DFT results

| Crystal | Space group | System | Functional | Result | experiment |
|---|---|---|---|---|---|
| Mg4ZnSe2Te3 | Cm | - | PBEsol | volume 29.3 Å3/atom | - |
| Zr$_6$RuRh | I4/mmm | -2.4% biaxial strain in the (001) plane | r2SCAN | density of states within about 0.2 eV of the Fermi energy 0.920 states/eV per atom; elastic strain energy 14.45 meV per atom; mean in-plane normal stress in the tension-positive convention -4.604 GPa | - |
| LaO2 | P42/mnm | - | r2SCAN | crystallographic density D$_x$ 5.752 g/cm3; avg. NN distance r$_{NN}$ 2.217 Å; a-axis lattice constant 4.708 Å; c-axis lattice parameter 4.452 Å; shortest distance between lanthanum and a neighbouring atom 2.217 Å | - |
| Mg$_2$BeCd$_3$Se$_6$ | P3m1 | - | r2SCAN | calculated band gap E$_g$ 1.54 eV | - |
| Ca2ZnWO6 | I4/m | - | PBEsol | strong-absorption edge at α = 10 × 10⁴ cm⁻¹ 3.244 eV; R(589 nm) 18.60 %; n at 589 nm 2.517; 589 nm extinction coefficient 0.000; n at 193 nm 2.189; 193 nm extinction coefficient 0.727 | - |
| hexagonal MnFeGe | - | - | PBEsol | volume 11.7 Å3/atom | - |
| La$_2$Au$_6$Si | P$\bar{3}$m1 | - | PBEsol | calculated band gap E$_g$ 0.00 eV | - |
| ZrV$_2$Te$_4$ | Cm | - | HSE06 | net magnetic moment μ 0.00 μ_B/atom | - |
| MnFe$_3$ | Pmma | +4.5% uniaxial strain along [100] | r2SCAN | density of states within about 0.2 eV of the Fermi energy 0.734 states/eV per atom; spin polarization around the Fermi energy -61.62 %; maximum spin magnetic moment on a single atom 3.618 μB; elastic strain energy 0.818 meV per atom; longitudinal stress in uniaxial tension (+) or compression (−) 1.942 GPa | - |
| Au$_4$Ge | P4/nbm | - | HSEsol | volume 17.9 Å3/atom | - |
| hexagonal cadmium telluride | - | +1.2% shear strain between [11-20] and [1-100] | LDA | calculated band gap E$_g$ 0.41 eV | CdTe (P63mc): band gap = 1.47 eV (film, UV-Vis absorption) |
| Ag$_3$Cu$_5$ | P2/m | +1.5% biaxial strain in the (001) plane | r2SCAN | a-axis lattice constant 5.512 Å; length of lattice vector b 2.773 Å; c-axis lattice parameter 7.290 Å; crystallographic density D$_x$ 9.560 g/cm3; avg. NN distance r$_{NN}$ 2.620 Å; distance from silver to the closest atom in its first coordination shell 2.603 Å | - |
| chalcopyrite copper gallium telluride | - | +3% uniaxial strain along [100], other dimensions held | TASK | directionally averaged hole effective mass (harmonic mean) 0.217 m₀ | CuGaTe2 (I-42d): hole mass = 0.65 m_e (powder, doped, 300 K, density-of-states mass from measured Seebeck and Hall data) |
| indium antimonide | - | -0.8% biaxial strain in the (110) plane | SG4 | elastic strain energy 1.058 meV per atom; mean in-plane normal stress in the tension-positive convention -0.634 GPa | - |
| Cd$_3$Zn$_2$S$_3$Te$_2$ | I$\bar{4}$m2 | - | PBEsol+D3 | calculated band gap E$_g$ 0.76 eV | - |
| Pb5HgSeTe5 | P3m1 | - | HSE06 | volume 33.1 Å3/atom | - |
| TiWO5 | Pmc21 | -0.75% uniaxial strain along [100] | PBEsol | a-axis lattice constant 3.355 Å; length of lattice vector b 11.81 Å; c-axis lattice parameter 5.583 Å; crystallographic density D$_x$ 4.679 g/cm3; avg. NN distance r$_{NN}$ 1.791 Å; distance from oxygen to the closest atom in its first coordination shell 1.722 Å | - |
| Zr$_6$CoSe$_2$ | P$\bar{6}$2m | - | SevenNet-l3i5 (machine-learned potential) | min. optical phonon freq. at Γ (imag. as negative) 67.70 1/cm | - |
| Mn$_3$Nb$_2$Ru$_3$ | Cmmm | on the lattice of Nb2V3Ru3 | PBEsol | density of states within about 0.2 eV of the Fermi energy 0.557 states/eV per atom; spin polarization around the Fermi energy 50.31 %; maximum spin magnetic moment on a single atom 3.192 μB | - |
| Sn$_4$Si$_7$C | Pm | +2% biaxial strain in the (010) plane | MS-B86bl | density of states within about 0.4 eV of the Fermi energy 0.129 states/eV per atom | - |
| ordered Sn$_{0.5}$Ge$_{1.5}$C$_3$ | Imm2 | - | PET-MAD-S 1.6 (machine-learned potential) | E$_{form}$ 0.80 eV/atom | - |
| CuAuSn | I4/mmm | +2.4% uniaxial strain along [100] | r2SCAN | density of states within about 0.2 eV of the Fermi energy 0.289 states/eV per atom; elastic strain energy 2.410 meV per atom; longitudinal stress in uniaxial tension (+) or compression (−) 1.850 GPa | - |
| TaRuSi | Pnma | - | PET-OMat-S (machine-learned potential) | min. optical phonon freq. at Γ (imag. as negative) 84.75 1/cm | - |
| p-chloranil (C$_6$Cl$_4$O$_2$) | - | at 1.5 GPa | r2SCAN+D3(BJ) | longest C bond length in the first coordination shell 1.481 Å; ΔV/V$_0$ -8.545 % | - |